Computed values

compound	symmetry	theory	remark	volume [Å³ per atom]	experiment
AgBa2Sb	Fm-3m	PET-MAD-S 1.6 (machine-learned potential)	-	36	-
VTiO4	Cmmm	DFT (PBEsol)	-	10	-
Sn3Cd2O8	C2/m	DFT (r2SCAN)	-	14	-
CdZn3Se4O12	P-1	SevenNet-0 (machine-learned potential)	-	13	-
CeNiAs	P63/mmc	SevenNet-0 (machine-learned potential)	-	19	-
lime (CaO)	-	DFT (PBEsol)	-	14	volume = 13.97 Å³/atom (293 K, diffraction)
Mo10TiTa	I4/mmm	DFT (PBE)	-	16	-
ordered Zr0.5Ti0.5Si	Pmc21	PET-OMat-S (machine-learned potential)	-	16	-
Pb6Se2STe3	Cm	PET-MAD-S 1.6 (machine-learned potential)	-	32	-
pyrochlore yttrium zirconate	-	DFT (r2SCAN)	-	13	-
Al2AgNi	R-3m	MACE-MPA-0 (machine-learned potential)	-	15	-
ZnCdSeTe	P3m1	PET-OMat-S (machine-learned potential)	-	30	-
cesium hydrogen fluoride	I4/mcm	SevenNet-0 (machine-learned potential)	-	19	-
Al2GaSrSi	P-3m1	PET-MAD-S 1.6 (machine-learned potential)	-	23	-
columbium carbide	P63/mmc	DFT (PBE)	-	13	NbC (Fm-3m): volume = 11.16 Å³/atom (diffraction)
ordered Mg0.25Cd0.75O	Pm	DFT (r2SCAN)	-	15	-
SnPbSTe	R3m	DFT (LDA)	-	27	-
lead(II) zirconate	P4mm	DFT (r2SCAN)	-	15	PbZrO3 (Pbam): volume = 14.25 Å³/atom (300 K, diffraction)
Zn3CdMg2O6	R3	DFT (PBEsol)	-	12	-
bcc elemental tantalum	-	RPBE	-	19	volume = 18.06 Å³/atom (diffraction)
CdPbSTe	R3m	DFT (r2SCAN)	-	27	-
L12 Au3Pt	Pm-3m	DFT (PBEsol)	-	17	-
rock-salt scandium monoantimonide	Fm-3m	PET-OMAD-S (machine-learned potential)	-	24	volume = 25.14 Å³/atom (diffraction)
ordered Ga0.25Al0.75N	P-43m	DFT (PBEsol)	-	11	-
NbTa3Si4	Pmm2	PET-OMat-S (machine-learned potential)	-	16	-
Ga3Se2S	Cm	PET-MAD-S 1.6+D3(BJ) (machine-learned potential)	-	23	-
ordered Hf0.5Ti0.5O2	I-4m2	SevenNet-0 (machine-learned potential)	-	13	-
AuInSn	C2/m	PET-OMAD-S (machine-learned potential)	-	23	-
Zr2Zn4SiGeN8	P1	PET-MAD-S 1.6+D3(BJ) (machine-learned potential)	-	12	-
ordered RuP0.5As0.5	Pmn21	SevenNet-0 (machine-learned potential)	-	15	-
α-quartz silicon(IV) oxide	-	DFT (PBE)	-	13	volume = 12.56 Å³/atom (diffraction)
MoCrCa2O8	I-4m2	DFT (PBE)	doubtful	15	-